| Crystal | Symmetry | System | Functional | Remark | Result | measured |
|---|---|---|---|---|---|---|
| AgCd2InSe4 | I-42m, tetragonal | Au on the Ag site (Au_Ag), substituted fraction x = 1/4 | HISS+SOC | - | calculated widest gap near the Fermi level 1.336 eV; calculated gap between filled and empty levels 1.336 eV | - |
| ruthenium tetracarbonyl | Ibam, orthorhombic | P on the O site (P_O) (site 1 of 2), substituted fraction x = 1/16 | HSE | - | calculated widest gap near the Fermi level 2.485 eV; calculated gap between filled and empty levels 0.000 eV | - |
| CsLaTe2 | P63/mmc, hexagonal | - | B3PW91 | - | calculated widest gap near the Fermi level 2.749 eV; calculated gap between filled and empty levels 2.749 eV | - |
| B1 rubidium bromide | - | I on the Br site (I_Br), substituted fraction x = 1/16 | WC | - | calculated widest gap near the Fermi level 4.088 eV; calculated gap between filled and empty levels 4.088 eV | undoped RbBr (Fm-3m): band gap 7.7 eV (single crystal) |
| Sc2S3 | Fddd | Cu substituting for Sc (site 2 of 2), 1 in 16 | HISS | doubtful: the moment doesn't fit the electron count, so bands are partly filled on this k-mesh | calculated widest gap near the Fermi level 1.237 eV; calculated gap between filled and empty levels 0.000 eV; net spin moment of the cell 1.751 μB; largest spin moment on one atom 0.536 μB | undoped Sc2S3 (Fddd): band gap 2.8 eV |
| CdZn4SeTe4 | Cm, monoclinic | Hg on the Cd site (Hg_Cd), substituted fraction x = 1/5 | LDA | - | calculated widest gap near the Fermi level 0.789 eV; calculated gap between filled and empty levels 0.789 eV | - |
| GaAl3P4 | Amm2, orthorhombic | - | r2SCANh | - | calculated widest gap near the Fermi level 2.371 eV; calculated gap between filled and empty levels 2.371 eV | - |
| MgCdZn2Se4 | Cm | Sb substituting for Se (next to 1 Cd, 1 Mg and 2 Zn), 1 in 16 | HSE | - | calculated widest gap near the Fermi level 0.972 eV; calculated gap between filled and empty levels 0.830 eV; net spin moment of the cell 1 μB; largest spin moment on one atom 0.290 μB | - |
| In3AlO6 | R-3, rhombohedral | Ga on the Al site (Ga_Al) (site 1 of 2), substituted fraction x = 1/4 | DD-r2SCANH | - | calculated widest gap near the Fermi level 4.087 eV; calculated gap between filled and empty levels 4.087 eV | - |
| Cd3Se2Te | Fdd2 | - | HSE | - | calculated widest gap near the Fermi level 1.405 eV; calculated gap between filled and empty levels 1.405 eV | - |
| Mg2CdZnS4 | I-42m, tetragonal | - | r2SCANh | - | calculated widest gap near the Fermi level 3.527 eV; calculated gap between filled and empty levels 3.527 eV | - |
| Hg3Zn2Te5 | Cm, monoclinic | - | r2SCAN0 | - | calculated widest gap near the Fermi level 1.462 eV; calculated gap between filled and empty levels 1.462 eV | - |
| copper cadmium germanium selenide | Pc, monoclinic | Al on the Cd site (Al_Cd), substituted fraction x = 1/4 | r2SCAN+rVV10 | - | calculated widest gap near the Fermi level 0.666 eV; calculated gap between filled and empty levels 0.000 eV | undoped Cu2CdGeSe4 (I-42m): band gap 1.29 eV (300 K) |
| Mo2SSeTe2 | - | Bi on the Se site (Bi_Se) in a sheet, substituted fraction x = 1/6 | N12 | - | calculated widest gap near the Fermi level 0.947 eV; calculated gap between filled and empty levels 0.000 eV | - |
| zinc gallium sulfide | P-42m, tetragonal | - | GGA-PBEsol | - | calculated widest gap near the Fermi level 2.021 eV; calculated gap between filled and empty levels 2.021 eV | - |
| beta2-Na2ThF6 | - | S on the F site (S_F) (3-fold site), substituted fraction x = 1/18 | HSE | - | calculated widest gap near the Fermi level 3.837 eV; calculated gap between filled and empty levels 2.129 eV; net spin moment of the cell 1 μB; largest spin moment on one atom 0.742 μB | - |
| VMoF6 | R-3, rhombohedral | neutral Mo vacancy (Vac_Mo), 32 atoms/cell | r2SCANh | - | calculated widest gap near the Fermi level 1.509 eV; calculated gap between filled and empty levels 1.509 eV; net spin moment of the cell 14 μB; largest spin moment on one atom 1.974 μB | - |
| lanthanum yttriate | Imma, orthorhombic | Lu on the La site (Lu_La), substituted fraction x = 1/6 | HSE | - | calculated widest gap near the Fermi level 4.884 eV; calculated gap between filled and empty levels 4.884 eV | - |
| rhombohedral diantimony tritelluride | - | - | HSE06+D3(BJ) | - | calculated widest gap near the Fermi level 0.367 eV; calculated gap between filled and empty levels 0.367 eV | band gap 0.3 eV (300 K) |
| Ga3AlP2As2 | Pm | neutral Ga vacancy (site 1 of 3), 32-atom cell | HSE | - | calculated widest gap near the Fermi level 1.304 eV; calculated gap between filled and empty levels 0.000 eV; largest spin moment on one atom 0.234 μB | - |
| montroydite (mercury monoxide) | Pnma, orthorhombic | S on the O site (S_O), substituted fraction x = 1/16 | M08-HX | - | calculated widest gap near the Fermi level 4.758 eV; calculated gap between filled and empty levels 4.758 eV | undoped HgO (Pnma): band gap 2.2 eV (at an unstated temperature) |
| CsRbHgTe | F-43m, cubic | - | PBE0 | - | calculated widest gap near the Fermi level 3.060 eV; calculated gap between filled and empty levels 3.060 eV | - |
| CdZn2O3 | Pm | - | HSE | - | calculated widest gap near the Fermi level 1.719 eV; calculated gap between filled and empty levels 1.719 eV | - |
| Ca2HfPbO6 | P21/c, monoclinic | N on the O site (N_O) (site 1 of 3), substituted fraction x = 1/24 | GGA-PBEsol | doubtful | calculated widest gap near the Fermi level 1.209 eV | - |